Simulation summary

crystal	space group	case	measured	theory	remark	result
D019 WCo$_3$	P6$_3$/mmc	-1% axial strain in the [0001] direction	-	r2SCAN	-	electronic DOS in a window of about ±0.2 eV centered on the Fermi energy 0.615 states/eV per atom; spin polarization P close to the Fermi level 18.74 %; largest on-site spin moment 0.675 μ_B; energy relative to the unstrained structure 1.661 meV/atom; σ (uniaxial, tension positive) -3.769 GPa
Sr$_2$TeI$_2$	P$\bar{3}$m1	-1% equibiaxial strain in (0001)	-	LDA	-	V/N 39 A^3/atom
BaB2GeO6	R-3	+1.5% uniaxial strain along [0001], other dimensions held	-	r2SCAN	-	static dielectric constant κ 10
Rb$_3$GaF$_6$	P$\bar{1}$	-	-	WC	doubtful	harmonic average of the effective mass of holes over crystal directions 4.978 mₑ
InLaTe2	R3m	-	-	PBEsol	-	lowest Γ-point phonon frequency excluding acoustic modes (imaginary reported as negative) 51.82 cm-1
BeSe (beryllium selenide)	P4$_2$/mnm	-	-	PET-OMAD-S (machine-learned potential)	-	G$_H$ 39.38 GPa; E$_{Hill}$ 100.3 GPa; C$_{11}$ 118.2 GPa; C$_{12}$ 49.87 GPa; C$_{13}$ 43.54 GPa; C$_{33}$ 154.9 GPa
KBe$_2$BO$_3$F$_2$	R32	-	optical gap 9.7 eV (7 K, lowest)	HSE06@PBE	-	calculated minimum direct band gap 8.034 eV
CoNi$_3$Cu$_2$	P3m1	-	-	HSEsol	-	calculated electronic band gap 0.0 eV
ordered Sn$_{0.5}$Ge$_{0.5}$Se$_{0.5}$Te$_{0.5}$	R3m	-	-	BEEF-vdW	-	ΔE$_f$ -0.3 eV/atom
CsBr (cesium bromide)	R3m	-	CsBr (Pm-3m): highest zone-centre phonon 76.39 cm⁻¹ (measured phonon dispersion)	PET-OMAD-S (machine-learned potential)	without LO-TO splitting	ω$_{max}$(Γ) 87 cm-1
MgTlBiCl$_6$	P312	-1.2% equibiaxial strain in (11$\bar{2}$0)	-	HSE06	-	calculated minimum direct band gap 4.559 eV; energy relative to the unstrained structure 0.596 meV/atom; direction-averaged in-plane stress σ$_{ip}$ (positive for tension) -0.252 GPa
Ca2Zn2SiGe	P-6m2	-	-	PET-OMAD-S (machine-learned potential)	-	G$_H$ 42.86 GPa; E$_{Hill}$ 101.7 GPa; C$_{11}$ 155.2 GPa; C$_{12}$ 29.53 GPa; C$_{13}$ 30.17 GPa; C$_{33}$ 54.56 GPa